HSE gives cubic GaAgAuSc [F-43m, cubic] a calculated band gap of 0.0 eV.

HSE12 predicts that orthorhombic ordered PbSe0.5Te0.5 [Pmmn, orthorhombic] has a calculated minimum direct band gap of 1.011 eV. Experiment gives PbSe0.5Te0.5 (alloy, Fm-3m) a band gap of 0.3 eV (300 K, optical gap).

HSE predicts that a (1 0 0) slab of tetragonal Mn2YGeSi [I4mm, tetragonal] (7.7 Å thick layer) (remark: doubtful) has a vacuum work function of 4.2 eV.

HSE gives a Mn-on-Cr substitution (site 3 of 4) in triclinic Cr3TlSe5 [P-1, triclinic] (1/12 substitution) a N(E) within ~0.4 eV of EF of 0.113 states/eV per atom, a spin polarisation of the electronic states near the Fermi level of 88.36 %, a total magnetic moment per cell of 37 μB and a maximum atom-resolved spin moment of 4.278 μB.